We ran HISS+SOC on MgZn4Se2Te3 (space group I-4m2) and found that its computed band gap is 2.1 eV.
When YAgSSe (space group Cmm2) is calculated with r2SCAN, the formation enthalpy is -1.5 eV atom⁻¹.
We ran PET-OMat-S (machine-learned potential) on YRuSi (space group P4/nmm) (on the lattice of YFeSi) and found that its frequency of the lowest Γ-point optical mode (negative values denote imaginary frequencies) is 141.2 cm⁻¹.
When W2Ga (space group Fmmm) is calculated with PET-MAD-S 1.6 (machine-learned potential), the average volume per atom is 15 Å³ per atom.
We ran MACE-MPA-0 (machine-learned potential) on LiCd2AlO4 (space group I-42m) and found that its average volume per atom is 14 Å³ per atom.
We ran r2SCAN on MoSi2-type Ti2Pd (space group I4/mmm) and found that its length of lattice vector a is 3.101 angstrom, its lattice constant c is 9.937 angstrom, its calculated density is 7.024 g/cm3 and its nearest-neighbor distance averaged over all atoms is 2.733 angstrom. Experimentally, it has a = 3.095 Å (MoSi2 type).
When Ba4PoTe3 (space group Pm-3m) is calculated with HSE06, the average volume per atom is 44 Å³ per atom.
When Nb3Mo3N4 (space group P4mm) is calculated with vdW-DF-cx (remark: doubtful: it includes the strain energy of another functional's geometry), the formation enthalpy is -1.1 eV atom⁻¹.
When CdHg3STe3 (space group Amm2) is calculated with GAM (remark: without LO-TO splitting), the highest phonon wavenumber at q = 0 (without LO–TO splitting) is 178 cm⁻¹.
When Na3YO3 (space group Pm-3m) is calculated with LDA, the formation enthalpy is -2.4 eV atom⁻¹.
When Sc2S2Se (space group Immm) (-1% uniaxial strain along [001]) is calculated with LDA, the energy relative to the unstrained structure is 0.507 meV per atom and the uniaxial stress σ (positive in tension) is -0.672 GPa.
We ran PBEsol on LaScSe2 (space group R-3m) and found that its calculated density is 6.121 g/cm3, its nearest-neighbor distance averaged over all atoms is 2.790 angstrom, its length of lattice vector a is 3.975 angstrom, its lattice constant c is 20.33 angstrom and its mean La-site bond distance (CN = 6) is 2.997 angstrom.
We ran r2SCAN on Zn2AlBiO6 (space group R3) and found that its frequency of the lowest Γ-point optical mode (negative values denote imaginary frequencies) is 124.1 cm⁻¹, its mean electronic dielectric constant ε∞ is 4.907 and its zero-frequency electronic refractive index (directional average) is 2.215.
When In4NPAs2 (space group P3m1) is calculated with GFN1-xTB (tight binding), the frequency of the lowest Γ-point optical mode (negative values denote imaginary frequencies) is 16.84 cm⁻¹.
We ran PET-OMAD-S (machine-learned potential) on Pd2Au2Zn (space group I4/mmm) and found that its G_VRH is 44.04 GPa, its Hill-averaged Young's modulus is 121.4 GPa, its second-order elastic constant C11 is 211.9 GPa, its second-order elastic constant C12 is 131.2 GPa, its second-order elastic constant C13 is 155.5 GPa and its second-order elastic constant C33 is 193.8 GPa.
When potassium bismuth sulfide (space group R3m) is calculated with r2SCAN, the computed minimum direct band gap is 2.054 eV. As measured, KBiS2 (alloy, Fm-3m) has a band gap of 1.23 eV (diffuse reflectance).